{"compound": "ScAlTa2O8", "space_group": "Cmmm", "method": "r²SCAN", "V/N [Å3/atom]": 11.1}
{"compound": "AlB₂P₂As", "space_group": "Imm2", "system": "under 5 GPa pressure", "method": "GGA-PBEsol", "V/N [Å3/atom]": 14.3}
{"compound": "SrCaPt₃Zn", "space_group": "R3m", "system": "+0.75% uniaxial strain parallel to [1-100]", "method": "r²SCAN", "V/N [Å3/atom]": 19.2}
{"compound": "Ba₃OTe₂", "space_group": "P-3m1", "method": "HSE", "V/N [Å3/atom]": 34.6}
{"compound": "CsInBr₂", "space_group": "R-3m", "system": "biaxially strained by +0.75% in the (0001) plane", "method": "mBEEF", "V/N [Å3/atom]": 44.5}
{"compound": "tantalum diselenide", "space_group": "R-3m", "lab value": "TaSe2 (P63/mmc): volume = 21.58 Å³/atom (diffraction)", "method": "HSE06+D3(BJ)", "V/N [Å3/atom]": 20.7}
{"compound": "ScLaPt₂Al₂", "space_group": "P-3m1", "system": "under 8 GPa pressure", "method": "r2SCAN+SOC", "V/N [Å3/atom]": 18.8}
{"compound": "LiTiPtTl", "space_group": "F-43m", "method": "r²SCAN", "V/N [Å3/atom]": 16.3}
{"compound": "Be₂CuGaS₄", "space_group": "I-42m", "method": "r²SCAN", "V/N [Å3/atom]": 16.4}
{"compound": "LiScRhP", "space_group": "F-43m", "method": "MS2", "V/N [Å3/atom]": 13.9}
{"compound": "CsRbSbF₅", "space_group": "Amm2", "system": "biaxially strained by -1.6% in the (100) plane", "method": "PET-MAD-S 1.6+D3(BJ) (machine-learned potential)", "V/N [Å3/atom]": 19.3}
{"compound": "Cd2SeTe", "space_group": "P-4m2", "method": "r²SCAN", "V/N [Å3/atom]": 32.0}
{"compound": "Sn3PbTe4", "space_group": "Pm-3m", "method": "GGA-PBEsol", "V/N [Å3/atom]": 31.6}
{"compound": "MoGeSi", "space_group": "I4mm", "method": "MACE-MPA-0 (machine-learned potential)", "V/N [Å3/atom]": 14.5}
{"compound": "Tl₂BaSn₂Te₄", "space_group": "C2/m", "method": "GGA-PBEsol", "V/N [Å3/atom]": 34.5}
{"compound": "B2 IrAl", "space_group": "Pm-3m", "method": "HSE", "V/N [Å3/atom]": 13.3}
{"compound": "NaNbO2", "space_group": "P63/mmc", "lab value": "volume = 11.01 Å³/atom (diffraction)", "method": "GGA-PBEsol", "V/N [Å3/atom]": 10.8}
{"compound": "LiKO", "space_group": "R3m", "method": "GGA-PBEsol", "V/N [Å3/atom]": 15.2}
{"compound": "Sc₂Co₂RuIr", "space_group": "C2/m", "method": "MACE-MPA-0 (machine-learned potential)", "V/N [Å3/atom]": 15.2}
{"compound": "RbMoSO₆", "space_group": "P312", "method": "r2SCAN-L", "V/N [Å3/atom]": 14.7}
{"compound": "IrPdCuGa", "space_group": "F-43m", "system": "at 10 GPa", "method": "PET-OMat-S (machine-learned potential)", "V/N [Å3/atom]": 13.2}
{"compound": "Mn₂HgSeTe₂", "space_group": "Cm", "method": "MACE-MPA-0 (machine-learned potential)", "remark": "not the ground state", "V/N [Å3/atom]": 31.9}
{"compound": "AgNi2Sn", "space_group": "P4/mmm", "method": "LDA", "V/N [Å3/atom]": 13.8}
{"compound": "Y₂Cu₂In", "space_group": "Immm", "method": "r²SCAN", "V/N [Å3/atom]": 21.1}